Simulation summary

SevenNet-0 (machine-learned potential) run on Y3PdNiCuSi3 (space group P-6) finished: atomic volume = 18.0 Å3/atom
r2SCAN run on Sc8AsP5S2 (space group Immm) finished: atomic volume = 18.7 Å3/atom
r2SCAN+D4 run on hexagonal indium(III) nitride finished: atomic volume = 15.5 Å3/atom [expt.: volume 15.39 Å³/atom (diffraction)]
r2SCAN+rVV10 run on Hf4Ni3Zn (space group P4/mmm) finished: atomic volume = 16.1 Å3/atom
EAM (force field) run on CoNiPt2 (space group Pmmm), ordered Pmmm structure with 50% unlike-atom pairs finished: atomic volume = 12.8 Å3/atom
r2SCAN run on Sc5PSe4 (space group I4/m), at 4 GPa finished: atomic volume = 19.4 Å3/atom
r2SCAN+D3(BJ) run on selenium (Se) (space group R-3m) finished: atomic volume = 25.7 Å3/atom [expt.: Se (P21/c): volume 30.28 Å³/atom (diffraction)]
PET-OMat-S (machine-learned potential) run on antiperovskite tetracobalt nitride, under 8 GPa finished: atomic volume = 9.9 Å3/atom
r2SCAN+D3(BJ) run on Nb2WVO8 (space group Cmmm) (remark: not the ground state) finished: atomic volume = 11.2 Å3/atom
PBEsol run on SnZn5S3TeSe2 (space group Cm) finished: atomic volume = 22.4 Å3/atom
PBEsol run on CaSnS3 (space group Cmcm) finished: atomic volume = 21.1 Å3/atom
PBEsol run on nickel monosilicide (NiSi) (space group Pmmn) finished: atomic volume = 11.3 Å3/atom [expt.: NiSi (Pnma): volume 12.10 Å³/atom (diffraction)]
r2SCAN run on Pb5MgSe3Te3 (space group P3m1) finished: atomic volume = 30.5 Å3/atom
rev-vdW-DF2 run on WMo2Se4Te2 (space group P3m1) finished: atomic volume = 22.7 Å3/atom
PET-OMAD-S (machine-learned potential) run on BeHgSiSe4 (space group I-4) finished: atomic volume = 22.8 Å3/atom
r2SCAN+SOC run on Ti2ZrRuN4 (space group P-6m2), under 9 GPa finished: atomic volume = 10.1 Å3/atom
r2SCAN run on RbKSe5 (space group Cm) finished: atomic volume = 30.5 Å3/atom
PBEsol run on GdAuOS (space group Cmme) finished: atomic volume = 17.4 Å3/atom
GAM run on TaSiP (space group P4/nmm) finished: atomic volume = 13.9 Å3/atom
HSE06 run on Ti3Sn (space group Pm-3m) finished: atomic volume = 17.8 Å3/atom
SevenNet-0+D3(BJ) (machine-learned potential) run on C4H2N2O4 (space group P2_1/c) (remark: doubtful: it relaxed to a cell whose proportions differ from the given one's by over 8%) finished: atomic volume = 9.9 Å3/atom [expt.: volume 10.12 Å³/atom (293 K, diffraction)]
WC run on CaZrIrAl (space group F-43m) finished: atomic volume = 17.8 Å3/atom
PBEsol run on full-Heusler ZrCo2Ga (space group Fm-3m) finished: atomic volume = 13.3 Å3/atom
MACE-MPA-0 (machine-learned potential) run on RhCo2Pt2 (space group C2/m) finished: atomic volume = 13.8 Å3/atom